Simulation summary

trigonal Bi1 Ge1 Li1 Te3 (space group P3m1) | rev-vdW-DF2 | bulk modulus 34 GPa
cubic F6 N1 Na1 Rb2 (space group Fm-3m) | SevenNet-0 (machine-learned potential) | volume 14.7 Å³ per atom
orthorhombic Pd7 Pt1 (space group Cmmm), -1.5% uniaxial strain along [001] | EAM (force field) | energy relative to the unstrained cell 0.998 meV/atom | uniaxial stress, positive in tension -1.439 GPa
orthorhombic Ba1 O5 Rh1 Sr2 (space group Immm) | LDA | formation energy -2.64 eV per atom
tetragonal O4 Pb2 V1 (space group I4/mmm), on the lattice of Ba2VO4 | r²SCAN | net magnetic moment 0.14 μB per atom
HfMn2Sb2 (space group I4/mmm) | r²SCAN | elastic constant C13 56.67 GPa | elastic constant C33 120.4 GPa | elastic constant C44 26.19 GPa | largest spin moment on one atom 3.670 μB | Poisson's ratio (Hill average) 0.363
tetragonal Be1 Cd1 O4 Si1 (space group I-4) | PBEsol+D3(BJ) | calculated smallest direct gap 3.424 eV
tetragonal ordered Sc0.25In0.5Al0.25N (space group P4/mmm) | RPA@r2SCAN | formation energy -0.64 eV per atom
Nb2Se5 (space group C2/m) | PBEsol | formation energy -0.44 eV per atom
AlB2-type MnB2 (space group P6/mmm), +1.12% shear strain between [1-100] and [0001] | HISS (remark: doubtful: the result may have an error that comes from the set-up or the analysis) | largest spin moment on one atom 3.646 μB [expt.: unstrained MnB2 (P6/mmm): ordered moment 2.6 μB (powder, for Mn, neutron diffraction)]
tetragonal Ge2 O8 Si1 Zr1 (space group P-42m) | HSE06 | calculated band gap 3.84 eV
tetragonal Al2 Mg1 Pd5 (space group I4/mmm) | HSE06 | density of states within about 0.2 eV of the Fermi level 0.280 states/eV per atom